Calculated properties

According to HSE06@PBE, ordered Mg0.5Zn0.5O (Pm, No. 6) has a theoretical Eg^dir of 3.775 eV. In the lab, Mg0.5Zn0.5O (alloy, P63mc) shows a band gap of 4.5 eV (film).
According to GGA-PBEsol, Ba2Sb3AsP2 (P1) has a heat of formation of -0.54 eV/atom.
At the r2SCAN meta-GGA level, CaTiH5 (Imma) shows a magnetic moment of 0.14 μB per atom.
According to EAM (force field), B2 W0.5Mo0.5 (Pm-3m, No. 221) (-1% isotropic strain within the (001) plane) has a mean atomic volume of 15.7 Å³ per atom.
At the rev-vdW-DF2 level, Sb2Ga2SSe5 (P-3m1, No. 164) shows a mean atomic volume of 24.0 Å³ per atom.
According to GW (G0W0@HSE06), AgLiCdSiS4 (I-4, No. 82) has a theoretical bandgap energy of 3.39 eV.
At the r2SCAN meta-GGA level, Ruddlesden–Popper bilayer strontium ruthenate (I4/mmm, No. 139) shows a unit-cell parameter a of 3.945 angstrom, a lattice parameter c of 20.34 angstrom, a D_calc of 6.054 g cm⁻³ and a mean distance to the closest neighbouring atom of 2.124 angstrom. Measurements on it find a = 3.89, c = 20.732 Å (body-centred tetragonal, n=2 Ruddlesden-Popper, single crystal).
At the GGA-PBEsol level, intermetallic FeRu3Al12 (Amm2, No. 38) (-2.25% isotropic strain within the (001) plane) shows a theoretical bandgap energy of 0.00 eV.
According to PBEsol+SOC, La2InTe (lanthanum indium telluride) (R-3m, No. 166) has a density of states within about 0.2 eV of the Fermi energy of 0.612 states/eV per atom.
At the DFT-LDA level, bromoform (CHBr3) (P6_3, No. 173) (under 2 GPa) shows a me* of 0.82 m0.
At the DD-RSH-CAM level, C22H12O4 (P-1, No. 2) shows a theoretical Eg^dir of 4.097 eV.
At the B3LYP level, BaHfAsPO8 (Cm) (+2.4% biaxial strain in the (100) plane, other dimensions held) shows a theoretical bandgap energy of 6.53 eV.
According to rVV10, C4H11NO2S (Pmn2_1, No. 31) (strained +1.12% in shear between [100] and [001]) has a reciprocal of the direction-averaged inverse hole effective mass of 1.432 m0, a strain energy Es of 0.055 meV atom⁻¹ and a τ_shear of 0.182 GPa.
According to PET-OMat-S (machine-learned potential), MgCd4S3Te2 (R3m) has a mean atomic volume of 29.6 Å³ per atom.
At the r²SCAN+SOC level, B2 MnPd (Pm-3m) (-3% biaxial strain in the (111) plane, other dimensions held) (remark: not the ground state) shows a density of states within about 0.2 eV of the Fermi energy of 0.490 states/eV per atom, a largest on-site spin moment of 4.040 μB and a maximum on-site orbital magnetic moment (absolute value) of 0.025 μB. Measurements on unstrained MnPd (CuAuI type, P4/mmm) find an ordered moment of 4.4 μB (for Mn, 298 K, neutron diffraction).
According to MEAM (force field), rhodium (-2% isotropic strain within the (110) plane) has a strain energy Es of 19.99 meV atom⁻¹ and a mean biaxial stress (tension positive) of -11.97 GPa.
According to HSE06 hybrid DFT, intermetallic Pd6Mn5Fe (C2/m, No. 12) (remark: not the ground state) has a density of states within about 0.4 eV of the Fermi energy of 0.293 states/eV per atom, a near-EF spin polarization of -22.90 % and a largest on-site spin moment of 4.441 μB.
At the HLE17 level, FeGa3 (P42/mnm) (+1.5% uniaxial strain along [100]) shows a theoretical bandgap energy of 0.43 eV.
According to CHGNet 0.3.0 (machine-learned potential), Cu3Au-type VPt3 (+3% isotropic strain within the (001) plane) has a mean atomic volume of 15.2 Å³ per atom. When unstrained VPt3 (Pm-3m) is measured, the volume is 14.59 Å³/atom (diffraction).
At the TASK level, beta-arsenic telluride ((0001)-plane biaxial strain: +2.25%, cell clamped out of plane) shows a theoretical bandgap energy of 0.33 eV. Measurements on unstrained As2Te3 (C2/m) find a band gap of 1.0 eV (298 K).
At the PET-OMat-S (machine-learned potential) level, ordered SnS0.75Te0.25 (C2/m, No. 12) shows a frequency of the lowest Γ-point optical mode (negative values denote imaginary frequencies) of -60.18 cm^-1.
At the GGA-PBEsol level, Hf2PtNiGe2 (hafnium platinum nickel germanide) (R3m, No. 160) (in the unit cell of Ti2PtNiGe2) shows a Debye characteristic temperature from elastic data of 348.6 K.
At the MACE-MPA-0 (machine-learned potential) level, Sn8S4SeTe3 (C2/m, No. 12) (-1% uniaxial deformation along [001]) shows a mean atomic volume of 28.2 Å³ per atom.
At the r2SCAN meta-GGA level, TlHgSbBr6 (P312, No. 149) shows a reciprocal of the direction-averaged inverse hole effective mass of 2.140 m0, a modulus of rigidity (Hill average) of 4.11 GPa, an E_VRH of 11.33 GPa, a stiffness matrix element C11 of 28.46 GPa and a stiffness matrix element C12 of 17.19 GPa.
At the PET-OMAD-S (machine-learned potential) level, intermetallic Be8CoIrAl2 (P-4m2, No. 115) (-0.5% uniaxial deformation along [100]) shows a strain energy Es of 0.206 meV atom⁻¹ and a uniaxial stress (tension positive) of -1.535 GPa.
At the r²SCAN+SOC level, Y3AsS (P2_1/m, No. 11) (remark: doubtful: it includes the strain energy of another functional's geometry) shows a heat of formation of -1.59 eV/atom.
According to HSE06 hybrid DFT, CaFe2Si2 (calcium iron silicide) (I4/mmm, No. 139) (-1% uniaxial deformation along [001]) has a density of states within about 0.2 eV of the Fermi energy of 0.365 states/eV per atom, a near-EF spin polarization of -30.98 % and a largest on-site spin moment of 1.481 μB.
According to GGA-PBEsol, CuInSnS4 thiospinel (Imma, No. 74) has a heat of formation of -0.51 eV/atom.
According to GGA-PBEsol, SrLa2Se2F4 (I4/mmm, No. 139) has a D_calc of 5.947 g cm⁻³, a mean distance to the closest neighbouring atom of 2.633 angstrom, a unit-cell parameter a of 4.086 angstrom, a lattice parameter c of 20.05 angstrom and an average distance from the Se site to its 9 nearest neighbors of 3.142 angstrom.
According to AM05, scandium digermanide (Cmcm, No. 63) (remark: doubtful: it includes the strain energy of another functional's geometry) has a heat of formation of -0.63 eV/atom.
At the GGA-PBEsol level, KGaSiS4 (I-4) (I-4 order with 33% unlike pairs) shows an E − E(I-4 order, 100% unlike pairs) of 58.17 meV atom⁻¹.
According to LAK, Ti2Ta2Nb2C3 (titanium tantalum niobium carbide) (C2/m, No. 12) (-0.75% isotropic strain within the (001) plane) has a density of states within about 0.2 eV of the Fermi energy of 0.376 states/eV per atom.